Within SevenNet-l3i5 (machine-learned potential), Al2AsGaP2 in #8 (remark: without LO-TO splitting) is found to have a highest phonon wavenumber at q = 0 (without LO–TO splitting) of 405 cm-1.

Within PET-OMat-S (machine-learned potential), Sn2GeC in P-4m2 (-1% biaxial strain in the (001) plane) is found to have an average volume per atom of 22.5 Å³ per atom.

Within PBE, ordered CdS0.5Se0.5 in #123 (remark: doubtful) is found to have a density of states within about 0.2 eV of the Fermi energy of 0.103 states/eV per atom.

Within PBEsol, ordered Ga0.5Al0.5Ni in #225 is found to have a compression modulus of 176 GPa.

Within PBE0@PBE, ordered Sn0.25Ge0.5Si0.25O2 in #47 ((001)-plane biaxial strain: +1.5%, cell clamped out of plane) is found to have a computed direct gap Eg,dir of 3.471 eV.

Within PBEsol, L10 NiZn (+2% isotropic strain within the (001) plane) is found to have an average volume per atom of 11.4 Å³ per atom. Experiment gives unstrained NiZn (P4/mmm) a volume of 12.19 Å³/atom (diffraction).

LaN2Sc in #123 (in the unit cell of LaLuN2) was studied in AM05 (remark: doubtful), where its density of states within about 0.2 eV of the Fermi energy equals 0.105 states/eV per atom.

GeSi5N8 in Pm (-3% biaxial strain in the (001) plane) was studied in revPBE, where its average electron effective mass equals 0.75 m₀.